{"compound": "Ag2CuF4", "space_group": "Cmce, #64", "system": "-0.5% equibiaxial strain in (001)", "method": "r2SCAN meta-GGA", "theoretical band gap [eV]": 1.11}
{"compound": "ZnAs2Te", "space_group": "R3m", "system": "+1% biaxial strain in the (0001) plane, other dimensions held", "method": "r2SCAN+D4", "theoretical smallest direct gap [eV]": 0.726}
{"compound": "NpN", "space_group": "P6_3/mmc, #194", "observed": "NpN (Fm-3m): ordered moment 1.4 μB (for Np, on a polycrystal)", "method": "r2SCAN+SOC", "density of states within about 0.2 eV of the Fermi level [states/eV per atom]": 0.887, "largest spin moment on one atom [μB]": 3.496, "largest orbital moment on one atom, in size [μB]": 1.400}
{"compound": "ordered CdSnS0.5Te1.5", "space_group": "Pmmm, #47", "method": "r2SCAN meta-GGA", "theoretical band gap [eV]": 0.00}
{"compound": "CdZnTe2", "space_group": "Pm", "method": "optPBE-vdW", "theoretical band gap [eV]": 0.80}
{"compound": "TiFePt2", "space_group": "I4/mmm", "method": "HSE06 hybrid DFT", "density of states within about 0.2 eV of the Fermi level [states/eV per atom]": 0.322, "spin polarisation near the Fermi level [%]": -5.54, "shear modulus (Hill average) [GPa]": 105.5, "Young's modulus (Hill average) [GPa]": 271.6, "elastic constant C11 [GPa]": 298.4, "elastic constant C12 [GPa]": 181.9}
{"compound": "MoRu2", "space_group": "C2/m, #12", "system": "+3% strain along the [100] axis, no transverse cell relaxation", "method": "PET-OMat-S (machine-learned potential)", "energy relative to the unstrained cell [meV/atom]": 16.11, "uniaxial stress, positive in tension [GPa]": 11.44}
{"compound": "K2MoOCl5", "space_group": "I4mm", "method": "GGA-PBEsol", "formation energy [eV per atom]": -1.60}
{"compound": "CaRhCl6", "space_group": "R-3, #148", "method": "SevenNet-l3i5 (machine-learned potential)", "shear modulus (Hill average) [GPa]": 9.61, "Young's modulus (Hill average) [GPa]": 24.30, "elastic constant C11 [GPa]": 26.22, "elastic constant C12 [GPa]": 6.11, "elastic constant C13 [GPa]": 14.70, "elastic constant C33 [GPa]": 41.17}
{"compound": "monoclinic BaBiO3", "space_group": "C2/m, #12", "system": "-3% strain applied along the [001] axis", "method": "PET-OMat-S (machine-learned potential)", "energy relative to the unstrained cell [meV/atom]": 7.101, "uniaxial stress, positive in tension [GPa]": -4.308}
{"compound": "CdAl2SiO6", "space_group": "R3, #146", "method": "HSE06 hybrid DFT", "theoretical band gap [eV]": 5.37}
{"compound": "Ca2MoSeO8", "space_group": "I-4, #82", "method": "DD-RSH-CAM", "theoretical smallest direct gap [eV]": 7.269}
{"compound": "MoTiSnS6", "space_group": "P3m1, #156", "method": "rev-vdW-DF2", "formation energy [eV per atom]": -0.85}
{"compound": "MnNi5Cu6", "space_group": "Immm, #71", "method": "r2SCAN+rVV10", "net magnetic moment [μB per atom]": 0.50}
{"compound": "Ag6CdGe", "space_group": "P4/mmm, #123", "method": "HSE06 hybrid DFT", "remark": "doubtful: the cells may differ in a second way, such as a distortion that only some of them made, so their differences needn't come from the stated change; without LO-TO splitting", "highest zone-center phonon frequency [cm⁻¹]": 149}
{"compound": "chalcopyrite MgSiAs2", "space_group": "I-42d, #122", "observed": "band gap 1.83 eV", "method": "PBEsol+D3(BJ)", "theoretical band gap [eV]": 0.95}
{"compound": "Sn4Ge2S3Te3", "space_group": "P3m1, #156", "method": "HSE06 hybrid DFT", "remark": "doubtful: the gap is so narrow that the bands may be crossed or inverted", "theoretical band gap [eV]": 0.11}
{"compound": "GaScB2N4", "space_group": "I-4m2", "method": "r2SCANh", "volume [Å³ per atom]": 10.3}
{"compound": "Rb2SBr4", "space_group": "I4/mmm, #139", "system": "strained +3% in shear between [100] and [001]", "method": "PBEsol0", "theoretical smallest direct gap [eV]": 3.875}
{"compound": "C7F5N", "space_group": "Pc, #7", "observed": "C7F5N (Cmce): volume 12.83 Å³/atom (diffraction)", "method": "rVV10", "volume [Å³ per atom]": 12.6}
{"compound": "Pt3Cu5", "space_group": "P4mm", "method": "MS-PBEl", "remark": "doubtful: it includes the strain energy of another functional's geometry", "formation energy [eV per atom]": -0.09}
{"compound": "Sr8SnPbO12", "space_group": "R-3, #148", "system": "-2% strain applied along the [11-20] axis", "method": "GGA-PBEsol", "onset of strong absorption (10 per μm) [eV]": 3.264, "reflectance at 589 nm [%]": 13.91, "refractive index at 589 nm": 2.190, "extinction coefficient at 589 nm": 0.000, "refractive index at 193 nm": 2.252, "extinction coefficient at 193 nm": 0.832}
{"compound": "TiNbNi2Zn2", "space_group": "P-3m1", "system": "+1.5% biaxial strain in the (0001) plane", "method": "r2SCAN meta-GGA", "strain normal to the (0001) plane [%]": -0.843}
{"compound": "Mn4NbPtC2", "space_group": "Immm, #71", "method": "MACE-MPA-0 (machine-learned potential)", "shear modulus (Hill average) [GPa]": 90.86, "Young's modulus (Hill average) [GPa]": 235.3, "Poisson's ratio (Hill average)": 0.295, "longitudinal speed of sound in a polycrystal [km/s]": 5.600, "transverse speed of sound in a polycrystal [km/s]": 3.019, "elastic Debye temperature [K]": 450.2}